Ge4 K8 O17 Zn4 (space group P2$_{1}$) / r²SCAN / modulus of rigidity (G): 26 GPa / Young's modulus (Y): 68 GPa
Cs8HfMo6O24 (space group C2/m) / HSE / calculated E$_{g}$ (direct): 5.59 eV
lanthanum copper antimonide La$_{3}$Cu$_{3}$Sb$_{4}$ (space group I$\bar{4}$3d), (110) surface plane / r²SCAN / surface energy: 1.05 J m-2
scandium indium selenide ScIn$_{3}$Se$_{6}$ (space group R3) / r²SCAN+rVV10 / ΔH$_{f}$: -0.95 eV/atom
nickel palladium germanide Ni$_{6}$Pd$_{5}$Ge$_{6}$ (space group Amm2) / r²SCAN / calculated bandgap energy: 0.00 eV
silver molybdenum oxide Ag$_{12}$Mo$_{4}$O$_{17}$ (space group R$\bar{3}$m) / r²SCAN+U / modulus of rigidity (G): 14 GPa / Young's modulus (Y): 39 GPa
Tc-Co-Ir compound Tc$_{6}$CoIr$_{3}$ (space group P2$_{1}$/m) / r²SCAN / maximum local magnetic moment: 1.25 μB / FM stabilisation energy against the most favourable competing order: -15 meV per magnetic atom
sodium copper zirconium oxide NaCu$_{3}$Zr$_{2}$O$_{6}$ (space group P6$_{3}$/mcm) / HSE / calculated E$_{g}$ (direct): 3.60 eV / calculated band gap with SOC: 3.57 eV
barium copper zirconium sulfide BaCu$_{2}$ZrS$_{4}$ (space group P222$_{1}$) / r²SCAN+rVV10 / ΔH$_{f}$: -1.33 eV/atom
barium copper oxide BaCu$_{2}$O$_{2}$ (space group I4$_{1}$/amd) / r²SCAN / modulus of rigidity (G): 23 GPa / Young's modulus (Y): 62 GPa
niobium chromium boride Nb$_{2}$CrB$_{2}$ (space group P4/mbm) / r²SCAN / volume: 11.4 Å3/atom
potassium zinc palladium sulfide K$_{4}$ZnPdS$_{4}$ (space group Pccm) / HSE / calculated bandgap energy: 2.29 eV
Al1 B1 Cu2 Li4 S10 Sn2(510) (space group P222$_{1}$) / r²SCAN / surface energy: 0.51 J m-2
Au5Bi2Sb4 (space group C2/c), (102) surface / r²SCAN+D4 / work function Φ: 4.52 eV
calcium zirconium oxide Ca$_{2}$Zr$_{5}$O$_{12}$ (space group P$\bar{1}$), He interstitial / r²SCAN / change in total magnetization of the cell upon insertion of one He atom: 0.00 μB
Mg8Hg4Ti8O11 (space group R-3m) / r²SCAN / magnetization M: 0.00 μB/atom
tantalum selenide TaSe (space group R$\bar{3}$m) / r²SCAN+D4 / modulus of rigidity (G): 24 GPa / Young's modulus (Y): 63 GPa
sodium gallium molybdenum nitride NaGa$_{2}$Mo$_{6}$N$_{9}$ (space group P$\bar{6}$) / r²SCAN / ΔH$_{f}$: -0.49 eV/atom
NaCa13Cm(O2)15 (space group I4) / r²SCAN (remark: the magnetic order is undecided) / maximum local magnetic moment: 6.30 μB / μ$_{0M}$: 0.15 T / FM stabilisation energy against the most favourable competing order: 0.0 meV per magnetic atom
AlN (aluminium nitride) (space group Cmc2$_{1}$) / r²SCAN / density: 3.24 g/cc / formation energy ΔE$_{cp}$ relative to the most competing phases: 22 meV per atom / energy of cohesion: 5.81 eV/atom; vs experimental value: AlN (P63mc): cohesive energy = 266 kcal/mol, or 5.77 eV per atom (atomization energy per formula unit); AlN (point group 6mm, P63mc): density = 3.26 g/cm³
ordered Ba$_{0.5}$Sr$_{0.5}$Si$_{2}$ (space group Pnma) / r²SCAN+rVV10 / bulk modulus B$_{0}$: 40 GPa
beta-Ba$_{3}$Ge$_{4}$ (space group P4$_{2}$/mnm) / r²SCAN / volume: 32.3 Å3/atom; vs experimental value: volume = 31.93 Å³/atom (diffraction)
CsScO2 (space group Pbca) / r²SCAN / elongation of the Wulff polyhedron: 1.01 / flatness of the minimum-surface-energy crystal shape: 1.02 / percentage of total facet area from the dominant form in the equilibrium morphology: 43 % / mean specific surface energy of the Wulff polyhedron: 0.85 J m-2 / formation energy of a 5 nm nanoparticle: -2.774 eV/atom / equilibrium morphology sphericity: 0.90
chalcopyrite BeSiAs$_{2}$(100) / r²SCAN+rVV10 / surface energy: 1.26 J m-2
cadmium hafnium selenide Cd$_{2}$Hf$_{3}$Se$_{8}$ (space group P4$_{3}$32) / a learned potential, on a structure that the potential relaxed and DFT didn't / MLIP-relaxed volume (no DFT relaxation): 26.54 Å3/atom / MLFF formation energy E$_{form}$ of the MLFF-optimised structure without DFT re-optimisation: -1.197 eV/atom / ΔE$_{MLIP}$ vs. competing phases (MLIP-relaxed, not DFT-relaxed): 107 meV per atom
palladium aluminum telluride PdAlTe$_{2}$ (space group P$\bar{3}$m1) / r²SCAN+rVV10 / ΔH$_{f}$: -0.35 eV/atom
Ce2 O2 Sb1 (space group P$\bar{3}$m1) / r²SCAN / modulus of rigidity (G): 42 GPa / Young's modulus (Y): 106 GPa
Ag8AsP7N16 (space group P-4) / r²SCANh / magnetization M: 0.00 μB/atom
Ag3 Ga4 In1 Mg8 Se16 (space group P$\bar{4}$m2) / HSEsol / ΔH$_{f}$: -0.94 eV/atom
PrAlO$_{3}$ (praseodymium orthoaluminate) (space group Imma), (130) surface plane / r²SCAN / surface energy: 1.70 J m-2
strontium europium oxide Sr$_{21}$Eu$_{2}$O$_{24}$ (space group P2/m) / r²SCAN / density: 5.16 g/cc / formation energy ΔE$_{cp}$ relative to the most competing phases: 17 meV per atom / energy of cohesion: 5.32 eV/atom
lanthanum thorium oxide La$_{2}$Th$_{2}$O$_{7}$ (space group Fd$\bar{3}$m), (211) surface plane / r²SCAN+rVV10 / surface energy: 1.40 J m-2